Simulation summary

cobalt pyroborate (Co2B2O5) [P-1, No. 2]
functional: HSE
theoretical max. energy gap near E_F: 4.455 eV
theoretical ε(lowest unoccupied) − ε(highest occupied): 4.455 eV
max. atomic spin moment m_s: 2.707 Bohr magnetons

Ag2GeHgTe4 [I-4, No. 82], neutral mercury vacancy (V_Hg), 32-atom cell
functional: HSE
theoretical max. energy gap near E_F: 0.705 eV
theoretical ε(lowest unoccupied) − ε(highest occupied): 0.000 eV

wurtzite-derived zinc silicon nitride, ruthenium replacing zinc (Ru_Zn), 25% Ru
functional: HSE
remark: doubtful
theoretical max. energy gap near E_F: 0.821 eV

Ga2Mg3O8Sn [Cm, No. 8]
functional: HSE
theoretical max. energy gap near E_F: 4.127 eV
theoretical ε(lowest unoccupied) − ε(highest occupied): 4.127 eV

AtNTh [P4/nmm, No. 129], neutral thorium vacancy (V_Th), 24-atom cell
functional: HSE06+D3(BJ)
theoretical max. energy gap near E_F: 2.256 eV
theoretical ε(lowest unoccupied) − ε(highest occupied): 0.000 eV
total spin magnetic moment of the cell: 4 Bohr magnetons
max. atomic spin moment m_s: 0.576 Bohr magnetons

titanite-type CaGe2O5 [C2/c]
functional: DD-PBE0
theoretical max. energy gap near E_F: 5.717 eV
theoretical ε(lowest unoccupied) − ε(highest occupied): 5.717 eV

Br4CdMn [R-3m, No. 166], gold replacing manganese (Au_Mn), 1 in 4
functional: HSE
remark: doubtful: the moment doesn't fit the electron count, so bands are partly filled on this k-mesh
theoretical max. energy gap near E_F: 2.486 eV
theoretical ε(lowest unoccupied) − ε(highest occupied): 0.000 eV
total spin magnetic moment of the cell: 15 Bohr magnetons
max. atomic spin moment m_s: 4.578 Bohr magnetons

iron trigallide (FeGa3) [P42/mnm, No. 136], hafnium replacing iron (Hf_Fe), 1 in 8
functional: r2SCAN+SOC
theoretical max. energy gap near E_F: 0.221 eV
theoretical ε(lowest unoccupied) − ε(highest occupied): 0.221 eV

Ba2SrCaSe4 [P2/m], S substituting for Se (next to 3 Ba, 2 Ca and 1 Sr), 1 in 24
functional: r2SCANh
theoretical max. energy gap near E_F: 2.899 eV
theoretical ε(lowest unoccupied) − ε(highest occupied): 2.899 eV

LiNbO3-type zinc metastannate, calcium replacing tin (Ca_Sn), 1 in 8
functional: PBE0
theoretical max. energy gap near E_F: 2.285 eV
theoretical ε(lowest unoccupied) − ε(highest occupied): 1.447 eV
total spin magnetic moment of the cell: 2 Bohr magnetons
max. atomic spin moment m_s: 0.329 Bohr magnetons
measured: undoped ZnSnO3 (R3c): band gap 3.4 eV

orthorhombic iron disilicide
functional: vdW-DF2
theoretical max. energy gap near E_F: 0.418 eV
theoretical ε(lowest unoccupied) − ε(highest occupied): 0.418 eV
measured: band gap 0.87 eV (β, orthorhombic, 298 K, direct)

ordered Ga0.625Al0.375As0.25Sb0.75 [Pm, No. 6]
functional: HSE
theoretical max. energy gap near E_F: 0.589 eV
theoretical ε(lowest unoccupied) − ε(highest occupied): 0.589 eV

ordered Cs0.5Rb0.5ZnP [P-3m1, No. 164], barium replacing cesium (Ba_Cs), 1 in 4
functional: GGA-PBEsol
theoretical max. energy gap near E_F: 0.370 eV
theoretical ε(lowest unoccupied) − ε(highest occupied): 0.000 eV

O1-NiO2 [P-3m1], Co substituting for Ni, 1 in 9
functional: DD-r2SCANH
theoretical max. energy gap near E_F: 1.821 eV
theoretical ε(lowest unoccupied) − ε(highest occupied): 1.821 eV
total spin magnetic moment of the cell: 1 Bohr magnetons
max. atomic spin moment m_s: 0.967 Bohr magnetons

In2O6SnSr [R3, No. 146], neutral indium vacancy (V_In) (site 2 of 2), 40-atom cell
functional: DD-PBE0
theoretical max. energy gap near E_F: 2.109 eV
theoretical ε(lowest unoccupied) − ε(highest occupied): 0.957 eV
total spin magnetic moment of the cell: 3 Bohr magnetons
max. atomic spin moment m_s: 0.459 Bohr magnetons

spinel CdIn2O4 [Fd-3m], Sb substituting for In, 1 in 8
functional: HSE
theoretical max. energy gap near E_F: 1.474 eV
theoretical ε(lowest unoccupied) − ε(highest occupied): 0.828 eV

Ba3In2O6 [I4/mmm, No. 139], strontium replacing barium (Sr_Ba) (22-fold site), 1 in 9
functional: HSE
theoretical max. energy gap near E_F: 2.139 eV
theoretical ε(lowest unoccupied) − ε(highest occupied): 2.139 eV
measured: undoped Ba3In2O6 (tetragonal, I4/mmm): band gap 2.8 eV (powder)

CoCNO2H5Cl2 [C2/c, No. 15], neutral cobalt vacancy (V_Co), 48-atom cell
functional: HSE
remark: doubtful
theoretical max. energy gap near E_F: 2.017 eV

CdCu2Se2SiTe2 [C2, No. 5], bismuth replacing silicon (Bi_Si), 1 in 5
functional: WC
remark: doubtful: the moment doesn't fit the electron count, so bands are partly filled on this k-mesh
theoretical max. energy gap near E_F: 0.400 eV
theoretical ε(lowest unoccupied) − ε(highest occupied): 0.000 eV

Bi3SSbTe5 [Cm, No. 8], neutral tellurium vacancy (V_Te) (site 5 of 5), 30-atom cell
functional: HSE06+D3(BJ)
theoretical max. energy gap near E_F: 0.594 eV
theoretical ε(lowest unoccupied) − ε(highest occupied): 0.594 eV

cubic STO, nickel replacing titanium (Ni_Ti), 25% Ni
functional: GGA-PBEsol
remark: doubtful
theoretical max. energy gap near E_F: 0.801 eV
measured: undoped SrTiO3 (Pm-3m): band gap 3.2 eV (bulk)

Mg2InAl3O8 [C2/m], neutral Al vacancy (6-fold site), 28-atom cell
functional: r²SCAN
theoretical max. energy gap near E_F: 3.758 eV
theoretical ε(lowest unoccupied) − ε(highest occupied): 0.141 eV

BaCoH6Na [F-43m, No. 216], calcium replacing barium (Ca_Ba), 1 in 4
functional: HSE
theoretical max. energy gap near E_F: 4.382 eV
theoretical ε(lowest unoccupied) − ε(highest occupied): 4.382 eV

ordered Sn0.0625Si0.9375 [Pmm2, No. 25]
functional: evGW0@PBEsol
theoretical max. energy gap near E_F: 0.583 eV
theoretical ε(lowest unoccupied) − ε(highest occupied): 0.583 eV

ordered Cd0.6Hg0.4Se0.4Te0.6 [Cm, No. 8]
functional: GW (G₀W₀@r2SCAN)
theoretical max. energy gap near E_F: 0.436 eV
theoretical ε(lowest unoccupied) − ε(highest occupied): 0.436 eV

Br3CaSbSr2 [P4/mmm, No. 123], neutral calcium vacancy (V_Ca), 28-atom cell
functional: DD-RSH-CAM
theoretical max. energy gap near E_F: 1.997 eV
max. atomic spin moment m_s: 0.431 Bohr magnetons

Rb2PuCl6 [P-3m1], Bi substituting for Pu, 16.7% Bi
functional: B3LYP
remark: doubtful
theoretical max. energy gap near E_F: 1.221 eV

Ga2SeTe2 [Cc, No. 9]
functional: HSE
theoretical max. energy gap near E_F: 2.021 eV
theoretical ε(lowest unoccupied) − ε(highest occupied): 2.021 eV
measured: Ga2SeTe2 (defect zincblende with ordered vacancy planes, F-43m): band gap 1.22 eV (optical transmission and reflectance)

2H-molybdenum ditelluride
functional: revPBE0
theoretical max. energy gap near E_F: 1.861 eV
theoretical ε(lowest unoccupied) − ε(highest occupied): 1.861 eV
measured: band gap 1.0 eV (indirect, bulk)

sodium lanthanum titanate (NaLaTi2O6) [R3, No. 146], neutral titanium-on-lanthanum antisite (Ti_La), 40-atom cell
functional: DD-r2SCANH
remark: doubtful
theoretical max. energy gap near E_F: 2.268 eV

hexagonal perovskite barium nickelate, selenium replacing nickel (Se_Ni), 1 in 6
functional: HSE
theoretical max. energy gap near E_F: 2.535 eV
theoretical ε(lowest unoccupied) − ε(highest occupied): 2.535 eV
total spin magnetic moment of the cell: 2 Bohr magnetons
max. atomic spin moment m_s: 0.839 Bohr magnetons

InN6Sc4Y [P3m1, No. 156], neutral nitrogen vacancy (V_N) (site 1 of 6), 36-atom cell
functional: MGGAC
theoretical max. energy gap near E_F: 0.671 eV
theoretical ε(lowest unoccupied) − ε(highest occupied): 0.000 eV